Simulation summary

DFT-PBE run on B2 InPd finished: cell volume per atom = 18.1 A^3/atom
PET-OMat-S (machine-learned potential) run on AlAs5Ga5Sb [Pm, No. 6] finished: cell volume per atom = 24.8 A^3/atom
PET-OMAD-S (machine-learned potential) run on Cl2Cu2Mg3O4 [I4/mmm, No. 139], at 6 GPa finished: cell volume per atom = 11.6 A^3/atom
DFT-PBEsol run on InPdSn4Y2 [P4/mmm, No. 123], uniaxial strain ε = +1.5% along [110] finished: cell volume per atom = 23.0 A^3/atom
PBE+D3(BJ) run on ClCuPSb [P3m1, No. 156], biaxially strained by -2.25% in the (0001) plane finished: cell volume per atom = 19.9 A^3/atom
PET-OMAD-S (machine-learned potential) run on Ti2MoVSi4 [Pmm2], -3% biaxial strain in the (010) plane finished: cell volume per atom = 13.5 A^3/atom
DFT-PBE run on CoNiScSi3 [I4/mmm, No. 139] finished: cell volume per atom = 14.3 A^3/atom
PET-OMat-S (machine-learned potential) run on Al5CoNi2Pt2 [C2/m, No. 12], uniaxial strain ε = +0.8% along [010] finished: cell volume per atom = 13.2 A^3/atom
DFT-r2SCAN run on Pd [Fm-3m] finished: cell volume per atom = 15.0 A^3/atom; vs experimental value: volume = 14.71 Å³/atom (diffraction)
DFT (LDA) run on Rb3TaO8 [I-42m] finished: cell volume per atom = 15.3 A^3/atom; vs experimental value: volume = 16.76 Å³/atom (diffraction)
SevenNet-l3i5 (machine-learned potential) run on Cr4MgS8 [R3m, No. 160], uniaxial strain ε = +1.5% along [11-20] (remark: doubtful) finished: cell volume per atom = 18.6 A^3/atom
DFT-PBE run on Ba2O6SnTi [Fm-3m, No. 225] finished: cell volume per atom = 13.8 A^3/atom